TiAl3-type Pd3In, at 2.5 GPa; vdW-DF2; DOS near EF (about ±0.2 eV) 0.411 states/eV per atom; Fermi velocity averaged over the Fermi surface 6.401 10⁵ m/s
Mg5SSeTe3 in R3m; DFT (r2SCAN); frequency of the lowest Γ-point optical mode (negative values denote imaginary frequencies) 29.45 cm^-1
TaWMo2P4 in Amm2; TPSS; DOS near EF (about ±0.2 eV) 0.379 states/eV per atom
CdAlSbSe in R3m, -3% biaxial strain in the (0001) plane, other dimensions held; hybrid DFT (HSE06); computed Eg^dir 1.276 eV; strain energy Es 21.55 meV per atom; average in-plane stress (σxx + σyy)/2 (tensile > 0) -4.222 GPa
PdPtZn10 in C2/m; DFT (PBEsol) (remark: without LO-TO splitting); ω_max(Γ) 216 cm^-1
Sc2AlN3 in Immm, at 4 GPa; DFT (PBEsol); atomic volume 10.1 Å³ per atom
Ba2PbSrO4 in Cmmm; DFT (PBEsol); atomic volume 18.9 Å³ per atom
CuMnAs in P4/nmm, -3% biaxial strain in the (001) plane; CHGNet 0.3.0 (machine-learned potential) (remark: not the ground state); strain energy Es 7.584 meV per atom; average in-plane stress (σxx + σyy)/2 (tensile > 0) -2.352 GPa
Cr4SeS7 in Cm; r²SCAN+rVV10; bulk modulus B0 52 GPa
W2IrRu in I4/mmm; DFT (PBEsol); atomic volume 14.6 Å³ per atom
Ca4PbTe5 in I4/mmm; hybrid DFT (HSE06); frequency of the lowest Γ-point optical mode (negative values denote imaginary frequencies) 28.87 cm^-1
D0c Pt3Al; hybrid DFT (HSE06); computed bandgap 0.00 eV
B7As2Sb5 in R3m; DFT (r2SCAN); frequency of the lowest Γ-point optical mode (negative values denote imaginary frequencies) 56.41 cm^-1
Ti4S5O in C2; SevenNet-l3i5 (machine-learned potential) (remark: doubtful: the cell and its end members may not have kept one structure); mixing enthalpy with respect to Immm Ti2O3 and Immm Ti2S3 51.12 meV per atom
Ti4Fe in I4/m; MACE-MPA-0 (machine-learned potential); frequency of the lowest Γ-point optical mode (negative values denote imaginary frequencies) 82.64 cm^-1
Rb4SSe in P4/mmm, +1% biaxial strain in the (001) plane; vdW-DF-cx; strain energy Es 0.852 meV per atom; average in-plane stress (σxx + σyy)/2 (tensile > 0) 0.329 GPa
Hf2TiSSe5 in Cm, at 6 GPa; HSE06+D3(BJ); DOS near EF (about ±0.2 eV) 0.063 states/eV per atom
Ba3SrAsSe2I in Pm; DFT (PBEsol) (remark: doubtful: the gap is so narrow that the bands may be inverted); direction-averaged hole mass mh (harmonic mean) 0.370 m0
BeZn3S4 in P-43m; PBEsol+D3(BJ); bulk modulus B0 88 GPa
Ca4Au4AsP3 in Fmm2; hybrid DFT (HSE06); DOS near EF (about ±0.4 eV) 0.168 states/eV per atom; mixing enthalpy with respect to P-6m2 CaAuAs and P-6m2 CaAuP 0.385 meV per atom
LaAuSO2 in P2_1, -3.6% biaxial strain in the (001) plane, other dimensions held; evGW0@r²SCAN; computed Eg^dir 3.288 eV
Rh4As4SO3 in Cm; r²SCAN+D3(BJ)-ATM; formation enthalpy -0.85 eV/atom
KAlMo2O8 in P-3m1; DFT (PBEsol); formation enthalpy -2.30 eV/atom
Y6TeO12 in R-3; DFT (r2SCAN) (remark: without LO-TO splitting); ω_max(Γ) 702 cm^-1
rubidium aluminate (RbAlO2) in I-42d; DFT (r2SCAN); direction-averaged hole mass mh (harmonic mean) 1.835 m0
BaSrW2O8 in I-4; DFT (PBEsol); direction-averaged hole mass mh (harmonic mean) 2.592 m0; Voigt–Reuss–Hill shear modulus 28.45 GPa; VRH-averaged elastic modulus E 74.69 GPa; maximum zone-centre vibrational frequency of the computational cell 920.0 cm^-1; mixing enthalpy with respect to I41/a BaWO4 and I41/a SrWO4 8.730 meV per atom; Poisson's ratio (Voigt–Reuss–Hill average) 0.312
Ta4WRu3 in I4/mmm; DFT (PBEsol); formation enthalpy -0.29 eV/atom
potassium tetrachloroplatinate (K2PtCl4) in P4/mmm; HSEsol; computed bandgap 3.26 eV
SrAu2SiS3Se in P1; hybrid DFT (HSE06); bulk modulus B0 21 GPa
orthorhombic lanthanum gallate in Pnma, +1.5% biaxial strain in the (001) plane; MS-PBEl; computed bandgap 3.87 eV [observed: unstrained LaGaO3 (Pnma): band gap 4.4 eV]
Ga2TeS in C2/m; HSE06+D3; density 4.622 g/cm^3; average nearest-neighbor distance 2.422 angstrom; lattice parameter along the a axis 16.94 angstrom; b 3.850 angstrom; unit-cell parameter c 6.604 angstrom; lattice parameter β (conventional cell) 93.67 °
Nb5Pd in Cmmm, +1% biaxial strain in the (010) plane; DFT (r2SCAN); DOS near EF (about ±0.2 eV) 0.838 states/eV per atom; strain energy Es 2.837 meV per atom; average in-plane stress (σxx + σyy)/2 (tensile > 0) 2.508 GPa